Computed values

ZnO (P3m1), +3.6% biaxial strain in the (0001) plane by r2SCAN => volume per atom 12.3 Å^3/atom [lab value: unstrained ZnO (P63mc): volume = 11.90 Å³/atom (293 K, diffraction)]
SiO2 (Ia-3d), +1.5% biaxial strain in the (111) plane by non-SCC DFTB (tight binding) => volume per atom 16.6 Å^3/atom [lab value: unstrained SiO2 (P3221): volume = 13.03 Å³/atom (diffraction)]
BaSr2RuSb2O6 (P3m1), +3% (0001) biaxial strain by PET-MAD-S 1.6 (machine-learned potential) => volume per atom 16.8 Å^3/atom
BeCu2SiTe4 (I-42m) by PBEsol => volume per atom 24.5 Å^3/atom
Ca4CdPb2 (R-3m) by PET-MAD-S 1.6 (machine-learned potential) => volume per atom 31.9 Å^3/atom
CuInSe2 (R-3m), +1.5% (0001) biaxial strain by r2SCAN => volume per atom 20.6 Å^3/atom [lab value: unstrained CuInSe2 (I-42d): volume = 24.24 Å³/atom (diffraction)]
Ba2TiTaO6 (Fm-3m) by WC => volume per atom 13.2 Å^3/atom
Sc4Ag2InAl (R-3m) by PET-OMat-S (machine-learned potential) => volume per atom 20.9 Å^3/atom
Cu2ZnGeSTe3 (Cm) by PBEsol => volume per atom 24.3 Å^3/atom
Rh5GaP (P4/mmm) by HSEsol => volume per atom 13.4 Å^3/atom
Pb2ZrO4 (I4/mmm) by SevenNet-l3i5 (machine-learned potential) => volume per atom 16.3 Å^3/atom
CaZrSeO6 (P312), +0.8% (11-20) biaxial strain by r2SCAN => volume per atom 13.1 Å^3/atom
Ge2STe (R3m), -1.5% (0001) biaxial strain by PBEsol => volume per atom 22.1 Å^3/atom
Co2B (I4/mcm), ferromagnetic order by PBEsol => volume per atom 8.4 Å^3/atom [lab value: Co2B (I4/mcm): volume = 8.85 Å³/atom (diffraction)]
NaFeO6I (P312), at 5 GPa by PBEsol+U (remark: doubtful) => volume per atom 11.9 Å^3/atom
rhombohedral LaGaO3 (R-3c) by r2SCAN => volume per atom 11.8 Å^3/atom [lab value: volume = 11.91 Å³/atom (diffraction)]
W5Co (Cmmm), -1.5% uniaxial strain along [100] by PET-OMat-S (machine-learned potential) => volume per atom 15.3 Å^3/atom
C28H14Cl2N4 (P-1) by r²SCAN+D3(BJ) => volume per atom 10.6 Å^3/atom [lab value: volume = 11.19 Å³/atom (274 K, diffraction)]
Ti3TaAl2N2 (P3m1) by PBEsol => volume per atom 13.1 Å^3/atom
NbWPtCu (Pmm2) by HSE06 => volume per atom 15.0 Å^3/atom
Bi4SeSTe4 (C2/m), C2/m ordering, 100% unlike pairs by PET-MAD-S 1.6+D3(BJ) (machine-learned potential) => volume per atom 32.4 Å^3/atom
CdInGaGeN4 (I-4), under uniaxial strain of -1% in the [100] direction by HSE06 => volume per atom 13.1 Å^3/atom
Y2CuZn4Ga3 (P-4m2) by SevenNet-0 (machine-learned potential) => volume per atom 18.0 Å^3/atom
La5P4Sb (C2/m), +0.5% biaxial strain in the (001) plane by PBEsol => volume per atom 28.1 Å^3/atom